First-principles data

IrPdPt (space group P3m1) was studied in r²SCAN, where its field gradient Vzz (Pt) equals 1.26 ×10²¹ V/m² and its field gradient's asymmetry (Pt) equals 0.00.
I-Cu2WS4 was studied in GW (G0W0@r2SCAN), where its theoretical band gap equals 2.54 eV. In experiments on it, the band gap is 2.1 eV (powder, diffuse reflectance).
Within r2SCAN+rVV10 with HSE06 band edges, I4/mmm Ba2ZrO4(001) on I4mm Pb2ZrTiO6(110) [perovskite (100)] is found to have a valence offset (film less substrate) of -0.86 eV and a conduction offset (film less substrate) of 0.63 eV.
197Au Mössbauer spectroscopy of Sc4AuC2Bi (space group P-6m2) was studied in r²SCAN, where its quadrupole splitting (Au) equals 0.22 mm/s, its field gradient Vzz (Au) equals 2.09 ×10²¹ V/m² and its field gradient's asymmetry (Au) equals 0.00.
Within r2SCAN with HSE06's shift, glassy Te0.38Ge0.31Sb0.23As0.08 (remark: a learned potential made the glass; this method failed a lab check: Tauc gap, between like materials) is found to have a theoretical Tauc gap of 0.380 eV.
Within r²SCAN, Ba5Si2As (space group I4/mcm) is found to have a nearest neighbours (Si–Si) of 2.49 Å, a nearest neighbours (Ba–Si) of 3.39 Å and a nearest neighbours (Ba–As) of 3.59 Å.
SrMo3O6(PO4)2 (space group P21/m) (calculated at 600 K) was studied in r2SCAN+U, where its lattice thermal conductivity equals 1.3 W/(m K), its isotopically pure lattice thermal conductivity equals 1.3 W/(m K), its lattice thermal diffusivity equals 0.48 mm²/s and its heat capacity weighted anharmonic linewidth percent of frequency equals 4.5.
potassium gold plutonium bromide (KAu2PuBr8) (space group P-1) was studied in r2SCAN+rVV10, where its field gradient Vzz (Au) equals -24.2 ×10²¹ V/m² and its field gradient's asymmetry (Au) equals 0.27.